1. Mo2N in I41/amd: DFT (r2SCAN) magnetization M 0.00 μ_B/atom
2. LTT La$_2$CoO$_4$: r²SCAN+U average volume per atom 13.9 A^3/atom [measured: La2CoO4 (Cmce): volume = 13.50 Å³/atom (diffraction)]
3. Mg2 O4 Zr1 in C2/m: DFT (r2SCAN) theoretical density 3.75 g cm⁻³, energy relative to the most stable decomposition products 97 meV/atom, cohesive energy of the solid 6.13 eV/atom
4. tetragonal copper chromite in I4$_1$/amd: r²SCAN+U bulk modulus B$_0$ 189 GPa [measured: bulk modulus = 152 GPa (powder, 300 K, diamond-cell X-ray diffraction in helium)]
5. As1 Se3 Sn1 in R3m: r²SCAN+rVV10 theoretical band-gap energy 0.00 eV
6. Sr4As2O in I4/mmm: G0W0@r²SCAN fast impact-ionisation onset E$_{onset}$ (electrons, G0W0) 5.69 eV, theoretical E$_g$ (G0W0, as used in the ionization rates) 2.39 eV, G0W0 onset of fast hole-initiated impact ionisation 9.0 eV, G0W0 electron lifetime at 15 eV above the CBM 0.42 fs
7. Cr1 Fe1 Mg1 O4 in Imma, temperature: 300, mass of: Mg, mass: 137.3: Boltzmann equation in the hybrid HSE06, with Mg's mass set to 137.3 (remark: without scattering by spins) lattice thermal conductivity along the b axis at 300 K from the Boltzmann transport equation in HSE06 with the atomic mass of one element changed 24.56 W/mK, c-axis lattice thermal conductivity κ$_l$ at T = 300 K from Boltzmann transport with the HSE06 hybrid functional and a modified mass for one element 22.33 W/mK
8. Co2 Ga3 in P$\bar{3}$m1: DFT (r2SCAN) average volume per atom 13.5 A^3/atom
9. Mg2In2Se5 in P-3m1: r²SCAN+rVV10 phonon mean free path at which the normalized cumulative κ$_L$ reaches 0.5 (BTE with r2SCAN, T = 300 K) 31.2 nm, four-phonon contribution to the total scattering rate of heat-carrying phonons at 300 K (BTE, r2SCAN) 13.6 %
10. WO$_3$ (tungsten trioxide) in P2$_1$/c: r²SCANh (remark: without LO-TO splitting) highest phonon wavenumber at q = 0 (without LO–TO splitting) 1095 cm⁻¹
11. Al2Ti7O15 in C2/m: r²SCAN+DMFT at 600 K with no U on the anions, paramagnetic, from the conductivity under 0.5 eV plasma energy ħω_p from σ$_1$(ω) below 0.5 eV in dynamical mean-field theory 1.80 eV
12. cristobalite-type boron arsenate in I$\bar{4}$: G0W0@r²SCAN, before the exciton theoretical E$_g$ (G0W0, no excitonic correction) 8.26 eV
13. NdMg4Ga2 in P42/mnm, (221) surface: DFT (r2SCAN) work function 3.68 eV
14. β-cadmium diphosphide: phonons at Γ and the response to a field (r²SCAN+rVV10) static dielectric constant ε$_s$ (AMSET input) 10.6, effective polar phonon energy 24 meV
15. Fe2VAl in Fm-3m: DFT (r2SCAN) degree of cancellation of the positive thermal expansivity contribution by negative-γ phonon modes at T = 300 K (r2SCAN meta-GGA) 0.00 %, direction-averaged CLTE at 300 K (full QHA with r2SCAN) 6.8 ppm/K, high-temperature limit of αK_T calculated with r²SCAN 5.47 MPa/K
16. B1 Ca3 O3 Sb1 in P6$_3$/mmc: DFT (r2SCAN) average volume per atom 18.2 A^3/atom
17. Bi2 Sb1 Te3 in P$\bar{3}$m1: r²SCAN+rVV10 magnetization M 0.00 μ_B/atom
18. Cu2 Sc1 in I4/mmm: linear response in r²SCAN electron-phonon mass enhancement parameter λ at the r2SCAN level 0.23
19. As1 P2 Sr3 in P$\bar{6}$2m: TASK theoretical direct–fundamental bandgap difference (TASK) 0.62 eV
20. Eu1 K1 Na1 Nb1 O5 in P4/nmm: Boltzmann equation in the hybrid HSE06 (remark: without scattering by spins) ratio of κ$_L$ along the most conductive direction to that along the least conductive at 300 K (Boltzmann transport, HSE06) 1.53, lowest directional lattice thermal conductivity at 300 K from the Boltzmann transport equation with HSE06 2.17 W/mK, Tr(κ$_{ph}$)/3 at 300 K at the HSE06 level 2.94 W/mK
21. orthorhombic antimony selenide in Pnma: a photodiode's simulation (drift-diffusion, with HSE06's gap and AMSET on r²SCAN's bands) photodetector bandwidth 1.80 GHz, bandwidth × quantum efficiency 1.80 GHz, photodiode saturation current density 662.4 A/cm², photodiode quantum efficiency (QE) at 780 nm 100 %
22. B2 Nd1 Ru3 in P6/mmm: isotropic Eliashberg theory in r²SCAN superconducting critical temperature T$_c$ (isotropic Migdal–Eliashberg, r2SCAN, with any spin–orbit coupling correction) 2.7 K
23. Be1 Te2 Zn1 in I$\bar{4}$2d: r²SCANh electronic dielectric constant 7.08, minimum optical phonon frequency at q = 0 72 cm⁻¹, maximum zone-center phonon frequency with LO-TO splitting 468 cm⁻¹
24. CaAcZn2 in Fm-3m: DFT-PBEsol shear modulus 25 GPa, Young's modulus E 62 GPa